Calculated properties

tetragonal Cu₂ScY (P4/mmm, No. 123)
functional: DFT-r2SCAN
volume: 18.9 Å³ per atom

orthorhombic AlGaIn₂Sb₄ (Pmm2, No. 25)
functional: DFT (LDA)
volume: 30.9 Å³ per atom

trigonal As₄Ga₃In (P3m1, No. 156)
functional: DFT-PBEsol
volume: 24.1 Å³ per atom

4H(b)-tantalum(IV) selenide
functional: PBE+D3(BJ)
volume: 20.8 Å³ per atom
experiment: volume 21.67 Å³/atom (diffraction)

Cd2AsBr (P3m1)
functional: DFT-PBE
volume: 33.1 Å³ per atom

Nb6C2N (P312)
functional: DFT-PBEsol
volume: 13.5 Å³ per atom

tetragonal In₃S₄Tl (I4̄2m, No. 121)
functional: vdW-DF
volume: 29.3 Å³ per atom

tetragonal CuO₂Sn (P4mm, No. 99)
functional: DFT (LDA)
remark: doubtful: it relaxed to a cell whose proportions differ from the given one's by over 8%
volume: 13.6 Å³ per atom

orthorhombic CdHg₂Te₃ (Imm2, No. 44)
functional: Stillinger-Weber (force field)
volume: 33.8 Å³ per atom

InGaAl3As5 (Imm2)
functional: DFT-PBEsol
volume: 23.9 Å³ per atom

wurtzite cadmium monosulfide (P6₃mc, No. 186)
functional: PBEsol+D3
volume: 24.4 Å³ per atom
experiment: volume 25.12 Å³/atom (diffraction)

orthorhombic Bi₂Li₄NbO₁₂Sb (Imm2, No. 44)
functional: DFT-PBE
volume: 15.5 Å³ per atom

rhombohedral AuGaS₂ (R3m, No. 160)
functional: PBE+D3(BJ)
volume: 22.2 Å³ per atom

monoclinic O₈Sn₃V₂ (C2, No. 5)
functional: rev-vdW-DF2
volume: 15.5 Å³ per atom

triclinic Al₃Ga₄InSb₈ (P1, No. 1)
functional: DFT-PBEsol
volume: 29.5 Å³ per atom

CuAu-ordered AsGa₂Sb (P4̄m2, No. 115)
functional: CHGNet 0.3.0 (machine-learned potential)
volume: 26.7 Å³ per atom

monoclinic tellurium (C2, No. 5)
functional: DFT (LDA)
volume: 30.9 Å³ per atom
experiment: Te (P3121): volume 34.00 Å³/atom (diffraction)

WGeSi (I4mm)
functional: MACE-MPA-0 (machine-learned potential)
volume: 14.4 Å³ per atom

tetragonal AgCo₃ (I4/mmm, No. 139)
functional: EAM (force field)
volume: 12.9 Å³ per atom

CsMgCl3 (R-3m)
functional: DFT-r2SCAN
volume: 27.5 Å³ per atom

tetragonal Al₂CuNi (P4/mmm, No. 123)
functional: DFT-r2SCAN
volume: 12.3 Å³ per atom

rhombohedral cadmium metastannate
functional: SevenNet-0 (machine-learned potential)
volume: 13.6 Å³ per atom

rhombohedral AlAsBiGa (R3m, No. 160)
functional: DFT-PBE
volume: 28.5 Å³ per atom

tetragonal NbO₆Sr₂Ti (I4/m, No. 87)
functional: SevenNet-l3i5 (machine-learned potential)
volume: 12.9 Å³ per atom

tetragonal Pb₅S₄Te (I4/m, No. 87)
functional: PET-OMat-S (machine-learned potential)
volume: 28.8 Å³ per atom

PdNiTe4 (C2/m)
functional: SevenNet-l3i5 (machine-learned potential)
volume: 24.2 Å³ per atom

diaspore (AlHO₂) (Pnma, No. 62)
functional: MACE-MPA-0 (machine-learned potential)
volume: 7.6 Å³ per atom
experiment: volume 7.38 Å³/atom (diffraction)

Ti4NbN5 (I4/m)
functional: DFT-PBE
volume: 9.8 Å³ per atom

cubic KBH4 (F-43m)
functional: PET-MAD-S 1.6 (machine-learned potential)
volume: 12.0 Å³ per atom
experiment: KBH4 (P42/nmc): volume 12.01 Å³/atom (diffraction)

orthorhombic BiCl₄Tl (Cmmm, No. 65)
functional: AM05
volume: 35.8 Å³ per atom

tetragonal CoNiSi₄ (P4/nmm, No. 129)
functional: PET-OMat-S (machine-learned potential)
volume: 13.0 Å³ per atom

Sn3GeO8 (I-42m)
functional: DFT-PBEsol
volume: 10.9 Å³ per atom